compound; space group; case; functional; remark; result; experiment
cubic K3Sb; -; at 1 GPa; DFT-LDA; doubtful; reciprocal of the direction-averaged inverse hole effective mass 0.828 m0; -
wurtzite GaAs; P63mc; -; PET-MAD-S 1.6 (machine-learned potential); -; "S-wave velocity of the polycrystalline material 2.768 km s⁻¹; Debye temperature derived from elastic moduli 322.0 K"; GaAs (F-43m): transverse speed of sound 3.35 km/s (300 K), Debye temperature 344 K (0 K)
AgCd2AlO4; P2/m, no. 10; -; GGA-PBEsol; -; "volumetric mass density 7.399 g cm⁻³; average nearest-neighbor distance 2.100 angstrom; lattice constant a 5.629 angstrom; b-axis lattice constant 3.000 angstrom; c 5.664 angstrom; β (conventional cell) 96.26 deg"; -
tetragonal PbTiO3; -; +1.6% uniaxial strain along [001]; PET-OMat-S (machine-learned potential); -; mean atomic volume 14 Å³/atom; unstrained PbTiO3 (P4mm): volume 12.68 Å³/atom (298 K, diffraction)
MoVF6Cl2; Fm-3m, no. 225; -; PET-OMat-S (machine-learned potential); not the ground state; "G_H 16.56 GPa; Hill-averaged Young's modulus 46.82 GPa; c11 170.1 GPa; c12 50.75 GPa; c44 4.22 GPa"; -
B4N3As; Pmm2; -; GFN1-xTB (tight binding); doubtful: it relaxed to a cell whose proportions differ from the given one's by over 8%; mean atomic volume 10 Å³/atom; -
CaMgGeSe3; P-6, no. 174; -; PET-OMat-S (machine-learned potential); -; wavenumber of the lowest-lying optical phonon at the Brillouin zone centre (negative if imaginary) -129.2 cm⁻¹; -
CdZn3S3Te; P3m1, no. 156; -; GGA-PBEsol; -; formation energy per atom -0.6 eV atom⁻¹; -
PbSb2Te4; R-3m, no. 166; +3% biaxial strain in the (0001) plane; r2SCAN+rVV10; -; out-of-plane strain normal to (0001) -3.493 %; -
Mg4Zn4S5Se3; R3m, no. 160; -; GGA-PBEsol; -; "lattice constant a 3.953 angstrom; c 78.22 angstrom; volumetric mass density 3.558 g cm⁻³; average nearest-neighbor distance 2.391 angstrom; min. S–1NN distance 2.317 angstrom; d_max from S to its first coordination shell 2.449 angstrom"; -
LiGaS2; P21; +1.2% uniaxial strain along [100]; GGA-PBEsol; -; "d_max from Ga to its first coordination shell 2.395 angstrom; mean strain normal to the load axis -0.378 %"; -
GaInPSb; Pmm2, no. 25; -; GGA-PBE; without LO-TO splitting; highest optical phonon frequency at Γ 288 cm⁻¹; -
SnHgSeTe; R3m, no. 160; -; rVV10; -; wavenumber of the lowest-lying optical phonon at the Brillouin zone centre (negative if imaginary) 57.38 cm⁻¹; -
In3AlGaSb5; Cm, no. 8; -; GGA-PBEsol; -; "volumetric mass density 5.416 g cm⁻³; average nearest-neighbor distance 2.708 angstrom; lattice constant a 23.36 angstrom; b-axis lattice constant 4.500 angstrom; c 6.365 angstrom; β (conventional cell) 105.8 deg"; -
MgZn3O4; Cc; -2% biaxial strain in the (001) plane; HSE06@PBE; -; calculated smallest valence-to-conduction band gap at the same k-point 3.156 eV; MgZn3O4 (alloy, P63mc): band gap 3.83 eV (film, optical absorption)
WMoS4; P-6m2; at 0.5 GPa; HSE; -; calculated smallest valence-to-conduction band gap at the same k-point 2.031 eV; Mo0.5W0.5S2 (alloy, 2H, P63/mmc) at ambient pressure: smallest direct gap 1.94 eV (80 K, reflectance spectroscopy)